Calculated properties

In4TeSeS2, sheet; PBEsol; electron band mass 0.20 m0
WGeO4 [R-3m, #166]; PET-OMat-S (machine-learned potential) (remark: without LO-TO splitting); highest Γ-point phonon frequency 935 cm^-1
Ta2Nb3P5 [R-3m, #166]; PET-OMAD-S (machine-learned potential); compression modulus 175 GPa
Cu2GaAlO4 [P-3m1], -1% uniaxial strain along [0001]; PBEsol; electron band mass 0.56 m0
HfZrMn4 [P6_3mc, #186], FM spin arrangement; PBEsol (remark: doubtful); magnetic moment per atom 0.29 Bohr magnetons per atom
BaCaMn2O6 [P4/mmm, #123], ε_biax = +0.5% in the (001) plane; PBE (remark: not the ground state); magnetic moment per atom 0.60 Bohr magnetons per atom
ScBiFe2O6 [R3], spins ferromagnetic; LDA; formation enthalpy -2.02 eV atom⁻¹
CdVO3 [P4mm, #99]; SCAN; magnetic moment per atom 0.18 Bohr magnetons per atom; vs lab value: CdVO3 (Pnma): net moment 0.2 μB/atom (roughly, at 2 K, by SQUID magnetometry, on a polycrystal)
W3Mo [C2/m], R-3m order; PW91; volume 16.1 Å³/atom
VCrB7C [Pm, #6], ε_biax = +0.75% in the (001) plane; PBEsol; distance from C to its farthest first-shell neighbor 1.790 Å; (001) out-of-plane strain -0.147 %
Sc2FeO3S [P-6m2], spins ferromagnetic; PBE; magnetic moment per atom 0.54 Bohr magnetons per atom
ZnGeO2 [Cmc2_1, #36]; PBE; harmonic mean of the directional hole effective masses 0.711 m0
GeO2 [Pnma]; PBE; electron band mass 0.38 m0
Ga3AsSb2 [Cm, #8], Cm-ordered; PBEsol; a-axis lattice constant 7.314 Å; unit-cell edge length b 12.68 Å; unit-cell parameter c 4.223 Å; ρ 5.481 g cm⁻³; mean nearest-neighbour distance 2.529 Å
PdSe [Fm-3m, #225]; r2SCAN; C44 12.63 GPa; ν (Hill average) 0.385
ZrSiC2 [R3m, #160]; LDA; formation enthalpy 0.05 eV atom⁻¹
ZrO2 [P4_2/nmc, #137], ε_biax = +2.4% in the (001) plane; CHGNet 0.3.0 (machine-learned potential); min. optical phonon freq. at Γ (imag. as negative) -99.83 cm^-1
Pb3ZrO5 [I4/mcm], at 1.5 GPa; PBEsol; calculated band gap 1.43 eV
HfZrO4 [Pc, #7], ε_biax = -1% in the (001) plane; PBE; calculated E_g^dir 4.319 eV
Ta3CN2 [Imm2, #44], +3% (001) biaxial strain, out-of-plane dimension fixed; PBEsol; calculated band gap 0.00 eV
Pb3Zr2SnO9 [Pm, #6]; MACE-MPA-0 (machine-learned potential); min. optical phonon freq. at Γ (imag. as negative) -61.55 cm^-1
ZnCd2WN4 [Pc, #7], ε_biax = +1.5% in the (001) plane; GLLB-SC; harmonic mean of the directional hole effective masses 1.450 m0
Al8P7As [Cm, #8], +2% (010) biaxial strain, out-of-plane dimension fixed; PBEsol (remark: doubtful); harmonic mean of the directional hole effective masses 0.370 m0
Hf4ZrTiSi2O16 [P-4m2, #115]; PBE (remark: doubtful: it includes the strain energy of another functional's geometry); formation enthalpy -3.15 eV atom⁻¹
Sc2Ag5Al [R-3m, #166], -3% axial strain in the [11-20] direction; r2SCAN; average DOS within approximately ±0.2 eV of the Fermi level 0.566 states/eV per atom
Sr3YSi8 [R32, #155]; SevenNet-0 (machine-learned potential); formation enthalpy -0.39 eV atom⁻¹
h-BN [P63/mmc], -1.2% biaxial strain in the (0001) plane; PBE; calculated band gap 3.66 eV; vs lab value: unstrained BN (hexagonal, P63/mmc): band gap 5.95 eV
K2PbSiTe4 [C2/m], -1.5% biaxial strain in the (001) plane; PBE; volume 33.6 Å³/atom
Zr3Ta5C8 [R-3m, #166], -0.8% axial strain in the [0001] direction; MACE-MPA-0 (machine-learned potential); ΔE vs. the undeformed cell 1.173 meV/atom; applied uniaxial stress (σ > 0 for tension) -3.987 GPa
Ga4Al2SbPAs4 [C2, #5], ε_biax = -1% in the (001) plane; HSE06@PBE; calculated E_g^dir 1.310 eV
CaTiO3 [Pm-3m, #221], with the lattice vectors of PbTiO3; LDA; min. optical phonon freq. at Γ (imag. as negative) -171.8 cm^-1
PtPdGe2 [Pmn2_1, #31], +2% axial strain in the [100] direction; PBE; average DOS within approximately ±0.2 eV of the Fermi level 0.293 states/eV per atom; ΔE vs. the undeformed cell 2.088 meV/atom; applied uniaxial stress (σ > 0 for tension) 1.816 GPa